formula & symmetry & system & functional & remark & result & measured \\
\hline
orthorhombic K2MgGe4 & Fddd & - & r²SCAN & - & density 2.83 g/cm³; atomization energy per atom 2.82 eV per atom & - \\
orthorhombic CaBiO2I & Cmcm & - & GGA-PBE & - & volume per atom 22.4 A^3/atom & - \\
rock-salt silver chloride & - & - & DD-r²SCANH with spin-orbit coupling & - & calculated band gap 3.17 eV & band gap = 3.0 eV \\
orthorhombic U3P2S4 & Pmmn & - & r²SCAN & - & density 8.18 g/cm³; energy relative to competing phases 8 meV/atom; atomization energy per atom 5.48 eV per atom; N(EF) 0.57 per eV per atom & - \\
monoclinic TlSrFeO4 & C2/m & - & a learned potential, which relaxed it where DFT didn't & - & V (MLIP-relaxed) 12.77 A^3/atom; formation energy from geometry optimization with a machine learning interatomic potential alone -1.795 eV per atom; ML-potential energy above competing phases at the potential's own optimised structure 83 meV/atom & - \\
K3Zn(NO3)Cl4 & Pnma & - & HSE & - & calculated Eg (direct) 5.48 eV & - \\
ilmenite-type NiMnO3 & R-3 & - & r²SCAN & - & density 5.77 g/cm³; energy relative to competing phases -59 meV/atom; atomization energy per atom 5.03 eV per atom & - \\
hexagonal Hf5Pt3B & P6_3/mcm & - & r²SCAN+rVV10 & - & volume per atom 17.3 A^3/atom & - \\
Mn3F7 & P-1 & - & r²SCAN+U & - & magnetization M 0.00 μB per atom & - \\
triclinic Sr2ScMoO6 & P-1 & - & r²SCAN+U & - & volume per atom 12.9 A^3/atom & - \\
monoclinic Th2O(AsO4)2 & C2/m & - & GGA-PBE & - & magnetization M 0.00 μB per atom & - \\
tetragonal NaAl3P2Se2 & P-4m2 & - & DD-RSH-CAM with spin-orbit coupling & - & calculated bandgap difference (lowest direct − fundamental, DD-RSH-CAM) 0.00 eV & - \\
trigonal Lu4O5Se & P-3m1 & - & r²SCAN+rVV10 & - & magnetization M 0.00 μB per atom & - \\
orthorhombic LiCaAs & Pnma & - & GGA-PBE & - & calculated Eg (direct) 1.18 eV & - \\
cubic Sr2CoTiO6 & Fm-3m & - & r²SCAN+U & - & maximum local moment m_max 0.96 Bohr magnetons; saturation magnetization 0.00 T; E(lowest non-FM order) − E(FM) -3 meV per magnetic atom & - \\
cubic La2AgIn & Fm-3m & - & r²SCAN & the magnetic order is undecided & maximum local moment m_max 0.09 Bohr magnetons; saturation magnetization 0.04 T; modulus of the electron spin polarization P(EF) 45 %; E(lowest non-FM order) − E(FM) 4 meV per magnetic atom & - \\
tetragonal BaCd2As2 & I4/mmm & no spin & r²SCAN+rVV10 & - & calculated Eg (direct) 0.51 eV & BaCd2As2 (P-3m1): band gap = 0.73 eV (powder, photoluminescence) \\
monoclinic thallium metaborate & P2_1 & - & HSE & - & calculated Eg (direct) 4.11 eV & - \\
hexagonal HfTa2W2C5 & P6_3/mmc & - & r²SCAN & - & magnetization M 0.00 μB per atom & - \\
Li2Yb3MgSn3 & P-6m2 & - & r²SCAN & - & shear modulus 35.1 GPa; E 83.3 GPa & - \\
orthorhombic Na3FeSnS5 & C222 & - & r²SCAN & - & density 2.62 g/cm³; energy relative to competing phases 113 meV/atom; atomization energy per atom 3.46 eV per atom & - \\
monoclinic CuNi4O8 & Cm & - & r²SCAN & - & maximum local moment m_max 1.50 Bohr magnetons; saturation magnetization 0.00 T; E(lowest non-FM order) − E(FM) -48 meV per magnetic atom & - \\
K2AsO2(N3) & Ama2 & - & r²SCAN+rVV10 & - & formation energy per atom -0.87 eV per atom & - \\
orthorhombic ordered BeBr0.5Cl1.5 & Pmn2_1 & - & HSE & - & volume per atom 28.0 A^3/atom & - \\
monoclinic Li2US3 & C2/m & - & r²SCAN & the magnetic order is undecided & maximum local moment m_max 1.91 Bohr magnetons; saturation magnetization 0.19 T; modulus of the electron spin polarization P(EF) 100 %; E(lowest non-FM order) − E(FM) 1 meV per magnetic atom & - \\
triclinic Na3SrBiO5 & P-1 & - & r²SCAN & - & mass loss as O2 in the first decomposition step 3.6 % & - \\
BiRhTe & P213 & - & r²SCAN & - & density 10.30 g/cm³; energy relative to competing phases -75 meV/atom; atomization energy per atom 3.75 eV per atom & BiRhTe (pyrite type): density = 10.61 g/cm³ (298 K, X-ray density) \\
rhombohedral CaSc2Te4 & R-3m & - & GGA-PBE & - & volume per atom 32.0 A^3/atom & - \\
monoclinic Ca2MnIrO6 & P2_1/c & - & r²SCAN & - & magnetization M 0.20 μB per atom & - \\
cubic CsRbAgAu & F-43m & - & HSE & - & calculated band gap 0.00 eV & - \\
rhombohedral La4NiMn3O12 & R-3 & - & r²SCAN+rVV10 & - & maximum local moment m_max 3.60 Bohr magnetons; saturation magnetization 0.65 T; E(lowest non-FM order) − E(FM) 12 meV per magnetic atom & - \\
Li3InCl6 & Fmmm & - & GGA-PBEsol & - & magnetization M 0.00 μB per atom & - \\